Simulation summary

1. LaFeGe₃(100) surface [I4mm, #107], d_slab = 8.6 Å: PBEsol net magnetic moment 0.23 μB per atom
2. Hf₃Te₂ [I4/mmm, #139]: r2SCAN+D3(BJ) lattice constant a 3.682 Å, lattice constant c 18.21 Å [observed: a = 3.684, c = 17.901 Å (cell quoted from ICSD entry 75936)]
3. Ta₂WVS₈ [P3m1, #156], neutral tantalum-site vacancy (site 2 of 2), 36-atom host supercell: r2SCAN+D3(BJ) (remark: doubtful) net spin moment of the cell 3.067 μB
4. VCr(010) surface [Cmmm, #65], d_slab = 10.4 Å: r2SCAN+rVV10 work function 5.08 eV
5. NiB₄(112̄0) surface [R3̄m, #166], d_slab = 10.1 Å: HSE12s (remark: doubtful: it includes the strain energy of another functional's geometry) surface energy 2.66 J/m²
6. MnN [I4/m, #87]: MACE-MPA-0 (machine-learned potential) volume 11.0 Å³ per atom
7. RbLiPdF₆ [P312, #149], neutral hydrogen interstitial, 27-atom supercell, referenced to the pure elements: r2SCAN formation energy -0.58 eV
8. Sr₂Hf₃S₈ [C2/m, #12]: TASK calculated widest gap near the Fermi level 2.657 eV, calculated gap between filled and empty levels 2.657 eV
9. Zn₃Sb₂(100) surface [P1̄, #2], d_slab = 8.4 Å: PBEsol calculated smallest direct gap 0.543 eV
10. CaScTiPt₂(100) surface [I4̄m2, #119], d_slab = 6.6 Å: LDA density of states within about 0.2 eV of the Fermi level 1.152 states/eV per atom
11. Sc₄Au₃In [R3̄m, #166], neutral scandium on the gold site (8-fold site), 32-atom supercell, referenced to the pure elements: PET-OMat-S (machine-learned potential) formation energy 2.21 eV
12. La₃Te₂S(101̄0) surface [P3̄m1, #164], d_slab = 11.2 Å: HSE12s (remark: doubtful: it includes the strain energy of another functional's geometry) surface energy 0.96 J/m²
13. Sn₂SeSO₁₀ [C2, #5]: r2SCAN0 (remark: doubtful: it includes the strain energy of another functional's geometry) energy of mixing from SnSO5 and SnSeO5 in the C2/c structure 6.232 meV/atom
14. SrAcFeO4 [I4mm], neutral Fe vacancy, 35-atom cell: r2SCAN mean outward shift of the defect site's first shell of neighbours 0.176 Å, largest shift of a host atom 0.228 Å
15. Al6AsSb5 [C2], Sn substituting for Sb (site 2 of 3), 1 in 20: BEEF-vdW (remark: doubtful: it includes the strain energy of another functional's geometry) substitution energy 1.14 eV
16. β-Lu₂Si₂O₇, substitutional cadmium impurity at the lutetium site, 1 out of 6: HSE06 (remark: doubtful: it includes the strain energy of another functional's geometry) substitution energy 9.40 eV
17. Ca₁₀N₄SeS₃ [P1, #1]: HSE06 density 2.779 g/cm³, mean distance to the nearest neighbour 2.481 Å, lattice constant a 6.958 Å, lattice constant b 6.998 Å, lattice constant c 8.871 Å, mean distance from Se to its 7 nearest neighbours 2.956 Å
18. Mo6Ag [Fmmm], (010) surface, 6.6 Å film: PBEsol work function 4.79 eV
19. YAu₃Ga₂ [P1̄, #2], neutral gallium-site vacancy (next to 5 Au), 24-atom host supercell: SOGGA density of states within about 0.4 eV of the Fermi level 0.401 states/eV per atom
20. IrCo₇ [Fm3̄m, #225], substitutional copper impurity at the cobalt site (next to 12 Co), 1 out of 28: PBEsol density of states within about 0.4 eV of the Fermi level 1.307 states/eV per atom, spin polarisation near the Fermi level -38.70 %, net spin moment of the cell 43.8 μB, largest spin moment on one atom 1.878 μB
21. Zr₅Si₃N [P3̄1m, #162], neutral zirconium-site vacancy (17-fold site), 54-atom supercell, referenced to the pure elements: PET-MAD-S 1.6 (machine-learned potential) formation energy 4.33 eV
22. AlGeTe₃ [P3̄1m, #162], two-dimensional (2D) nanosheet, 2 layers thick: r2SCAN+D3(BJ) ionization potential 5.51 eV
23. CaAsN [P21/m], neutral N vacancy, 48-atom cell: r2SCAN mean outward shift of the defect site's first shell of neighbours -0.146 Å, largest shift of a host atom 0.172 Å
24. Au3In2Sb [Cmcm]: PBEsol formation energy -0.18 eV per atom
25. YClBr₂ [C2/m, #12]: r2SCAN+D3(BJ) hole mass (harmonic mean over directions) 1.487 m_e
26. Zr2PdAl [P4/mmm]: MACE-MPA-0 (machine-learned potential) shear modulus (Hill average) 34.87 GPa, Young's modulus (Hill average) 94.99 GPa, elastic constant C11 134.1 GPa, elastic constant C12 96.19 GPa, elastic constant C13 105.8 GPa, elastic constant C33 158.5 GPa
27. Rb₅H₃Cl₂(100) surface [C2/m, #12], d_slab = 12.5 Å: PBEsol electron affinity 1.16 eV
28. Pd₉GaSn₂ [P4/mmm, #123]: SCAN density of states within about 0.4 eV of the Fermi level 0.602 states/eV per atom
29. Cu₂ZnO₄ [R3m, #160], substitutional gold impurity at the zinc site (6-fold site), 1 out of 4: SevenNet-0 (machine-learned potential) substitution energy 2.76 eV
30. Cs₂BaSn₂Te₄ [C2/m, #12], neutral cesium-site vacancy, 27-atom supercell, referenced to the pure elements: AM05 (remark: doubtful: it includes the strain energy of another functional's geometry) formation energy 2.75 eV
31. AgCu₂(112̄0) surface [P3̄m1, #164], d_slab = 6.7 Å: rev-vdW-DF2 (remark: doubtful: the k-mesh, or the interpolation on it, may be too coarse) density of states within about 0.2 eV of the Fermi level 0.257 states/eV per atom
32. Ba2Au3CuAs4 [C222], Sb substituting for As (site 3 of 3), 1 in 12: r2SCAN substitution energy -0.09 eV